First-principles data

[DFT (LDA)] NiCl2 (space group P-3m1, no. 164): highest spin magnetic moment among all atomic sites = 1.389 Bohr magnetons [experimental value: NiCl2 (CdCl2 type, R-3m): ordered moment 2.11 μB (for Ni)]
[rSCAN] KCeHf2O6 (space group Amm2, no. 38), under an applied pressure of 15 GPa: highest spin magnetic moment among all atomic sites = 0.961 Bohr magnetons
[PBE+U] EuMn2CSi (space group Cmcm): highest spin magnetic moment among all atomic sites = 6.600 Bohr magnetons
[DFT-PBE] La2MnZn4Pb (space group Cmcm, no. 63): highest spin magnetic moment among all atomic sites = 3.730 Bohr magnetons
[rSCAN] NaCeO2 (space group I4_1/amd, no. 141): highest spin magnetic moment among all atomic sites = 0.970 Bohr magnetons [experimental value: ordered moment 0.57 μB (for Ce, 1.5 K, neutron powder diffraction)]
[DFT (r2SCAN)] Mn4Sb2Sn2O13 (space group P1, no. 1): highest spin magnetic moment among all atomic sites = 4.530 Bohr magnetons
[DFT (r2SCAN)] Ba4Fe3F14 (space group P-62m, no. 189): highest spin magnetic moment among all atomic sites = 3.680 Bohr magnetons
[DFT-PBE] GdTiO2S (space group P4/mmm): highest spin magnetic moment among all atomic sites = 6.588 Bohr magnetons
[PBEsol+U] KMgNiO6I (space group P312, no. 149), biaxial ε_∥ = +1.2%, (0001) plane: highest spin magnetic moment among all atomic sites = 1.709 Bohr magnetons
[DFT-PBEsol] NaLa2FeO6 (space group R-3), +2% biaxial strain in the (11-20) plane, other dimensions held: highest spin magnetic moment among all atomic sites = 2.335 Bohr magnetons, strain energy E_s = 7.009 meV/atom, mean biaxial stress (tension positive) = 4.627 GPa
[DFT (r2SCAN)] K2Mn2F7 (space group Imma, no. 74): highest spin magnetic moment among all atomic sites = 4.510 Bohr magnetons
[DFT-PBEsol] Cr2O3 (space group R-3c), -2.25% uniaxial strain along [0001], other dimensions held: highest spin magnetic moment among all atomic sites = 2.491 Bohr magnetons, strain energy E_s = 5.691 meV/atom, σ (uniaxial, tension positive) = -8.110 GPa [experimental value: unstrained Cr2O3 (R-3c): ordered moment 2.8 μB (for Cr, 4.2 K)]
[DFT (LDA)] barium monoferrite (BaFe2S4) (space group I4/m), +2% uniaxial strain along [100], other dimensions held: highest spin magnetic moment among all atomic sites = 2.569 Bohr magnetons
[DFT-PBEsol] NaMnSb (space group P4/nmm, no. 129), -1% [110] uniaxial strain: highest spin magnetic moment among all atomic sites = 3.584 Bohr magnetons, strain energy E_s = 0.392 meV/atom, σ (uniaxial, tension positive) = -0.536 GPa [experimental value: unstrained NaMnSb (P4/nmm): ordered moment 4.08 μB (for Mn, at 24 K, by neutron diffraction)]
[DFT-PBE] TaMoIn6 (space group P4/mmm, no. 123), biaxial ε_∥ = +1.5%, (100) plane: highest spin magnetic moment among all atomic sites = 0.968 Bohr magnetons, strain energy E_s = 3.993 meV/atom, mean biaxial stress (tension positive) = 1.927 GPa
[DFT (r2SCAN)] Ca5Ni2VO10 (space group I4/mmm, no. 139): highest spin magnetic moment among all atomic sites = 1.130 Bohr magnetons